GGA-PBEsol gives monoclinic HfTiV2O8 (space group Pm) a largest local spin magnetic moment μ_spin of 0.905 μ_B.

revPBE+U gives rhombohedral EuCdSTe (space group R3m) a largest local spin magnetic moment μ_spin of 6.727 μ_B.

r²SCAN gives orthorhombic VCr2O3F3 (space group Pmn2_1) a largest local spin magnetic moment μ_spin of 2.960 μ_B.

HSE03 predicts that 4H-SrMnO3 (space group P63/mmc) (remark: not the ground state) has a largest local spin magnetic moment μ_spin of 2.898 μ_B. Experiment gives SrMnO3 (cubic, Pm-3m) an ordered moment of 2.6 μB (for Mn, 77 K).

GGA-PBE gives orthorhombic Fe7Zn5C3 (space group Pmma) a largest local spin magnetic moment μ_spin of 1.770 μ_B.

PBE+U gives EuCo12C6 (space group R-3m) a largest local spin magnetic moment μ_spin of 6.700 μ_B.

RPBE predicts that Ba3IrMn2O9 (space group R3m) (-3% biaxial strain in the (0001) plane) has a largest local spin magnetic moment μ_spin of 2.502 μ_B.

GGA-PBE gives double perovskite LiLa2RuO6 (+0.75% biaxial strain in the (100) plane) (remark: not the ground state) a largest local spin magnetic moment μ_spin of 1.910 μ_B, an E_strained − E_unstrained of 0.620 meV per atom and a half-trace of the in-plane stress tensor (compression negative) of 1.342 GPa. When unstrained LiLa2RuO6 (P21/c) is measured, the ordered moment is 2.2 μB (for Ru, give or take 0.2, by neutron diffraction).